Calculated properties

Compound, Space group, System, Functional, Remark, Result, observed
rock-salt MgO, -, -, rigid-ion Morse (force field), -, polycrystalline shear modulus in the Voigt-Reuss-Hill approximation 101.0 GPa; Hill-averaged Young's modulus 252.5 GPa; C11 295.3 GPa; C12 105.1 GPa; C44 105.1 GPa; Hill-averaged Poisson ratio 0.250, "shear modulus = 131 GPa, Young's modulus = 300 GPa (cubic, polycrystal, 293 K), C11 = 296.8 GPa (single crystal, Brillouin light scattering), C12 = 95.4 GPa (single crystal, 298 K, adiabatic), C44 = 156 GPa (300 K), Poisson's ratio = 0.175"
cubic RbCdF3, -, -, LDA+U, -, "longitudinal sound velocity v_l (polycrystalline) 4.614 km s⁻¹; speed of sound (shear waves, polycrystal) 2.267 km s⁻¹; Debye temperature from elastic constants 298.5 K", "longitudinal speed of sound = 4.387 km/s (cubic perovskite, 298 K, Hill average of single-crystal elastic constants, ultrasonic pulse), transverse speed of sound = 2.274 km/s (cubic perovskite, 298 K, Hill average of single-crystal elastic constants, ultrasonic pulse), Debye temperature = 294.5 K (perovskite (cubic), 298 K, from elastic constants, from room-temperature elastic constants, Hill average)"
cubic Sr2NiMoO6, "Fm-3m, cubic", -, DFT (PBEsol), -, mean atomic volume 11.9 Å3/atom, Sr2NiMoO6 (I4/m): volume = 12.16 Å³/atom (diffraction)
B1 AlN, -, -, r2SCAN meta-GGA, -, calculated band gap E_g 5.37 eV, "AlN (phase not stated): band gap = 6.2 eV (extrapolated to 0 K, Varshni fit)"
LiAsBr4, R-3m, -, PET-MAD-S 1.6+D3(BJ) (machine-learned potential), -, formation enthalpy -0.74 eV per atom, -
HfSn3S8, -, "atomically thin sheet, biaxially strained in plane by -1%", DFT (PBE), -, IP 6.76 eV, -
Ir2Ag3Cu11, P3m1, -, DFT-LDA, -, mean atomic volume 12.5 Å3/atom, -
In3Al2GaO6, -, sheet, DFT-LDA, doubtful, CBM depth below vacuum 4.64 eV, -
orthorhombic CdSn5S6, "Cmm2, orthorhombic", -, DFT (PBEsol), doubtful: it includes the strain energy of another functional's geometry, formation enthalpy -0.39 eV per atom, -
monoclinic Ti3PtSi4, "Pm, monoclinic", -4.5% [001] uniaxial strain, SCAN, -, N(E) within ~0.2 eV of E_F 0.575 states/eV per atom, -
2H-WTe2, "P6_3/mmc, hexagonal", under biaxial strain of +0.8% in the (0001) plane, rev-vdW-DF2, -, (0001) out-of-plane strain -0.414 %, -
ZrSnO4, Cmmm, -, HSEsol, -, calculated min. direct gap 3.652 eV, -
monoclinic Mo2V2S7Se, "Pm, monoclinic", -, r²SCAN+rVV10, -, net spin moment 0.16 μB/atom, -
monoclinic Mg3ZnSe4, "Cm, monoclinic", -, r2SCAN meta-GGA, -, harmonic average of the effective mass of holes over crystal directions 0.513 mₑ, -
tetragonal BaCaSn2O6, "P4/mmm, tetragonal", -, DFT (PBEsol), -, m_e* 0.20 mₑ, -
tetragonal ZnLiAl, "P4mm, tetragonal", -, DFT (PBEsol), -, frequency of the lowest Γ-point optical mode (negative values denote imaginary frequencies) 107.0 cm⁻¹, -
monoclinic Ga4PAs3, "Pm, monoclinic", at p = 1.5 GPa, GFN1-xTB (tight binding), -, mean atomic volume 23.0 Å3/atom, -
rhombohedral NaInO2, "R-3m, rhombohedral", -, DFT (PBE), doubtful, harmonic average of the effective mass of holes over crystal directions 1.583 mₑ, -
orthorhombic WMo, "Cmmm, orthorhombic", under biaxial strain of +2.4% in the (100) plane, EAM (force field), -, mean atomic volume 16.3 Å3/atom, -
hexagonal YAlB2N4, "P-6m2, hexagonal", -, rev-vdW-DF2, -, mean atomic volume 11.7 Å3/atom, -
ScZrMn12P7, Pm, -, DFT (PBE), -, lattice parameter along the a axis 9.159 Å; unit cell dimension b 3.550 Å; c 9.166 Å; cell angle beta (conventional cell) 119.7 degrees, -
orthorhombic Zr3MoN2, "Imm2, orthorhombic", -, MACE-MPA-0 (machine-learned potential), without LO-TO splitting, top zone-centre optical mode 471 cm⁻¹, -
tetragonal In2O2Te, "I4/mmm, tetragonal", -, MACE-MPA-0 (machine-learned potential), -, formation enthalpy -1.03 eV per atom, -
tetragonal LaYTi2O6, "P4/mmm, tetragonal", fixed LaYSc2O6 cell, r2SCAN meta-GGA, -, mean nearest-neighbour distance 2.166 Å; average distance from the Ti site to its 6 nearest neighbors 2.013 Å, -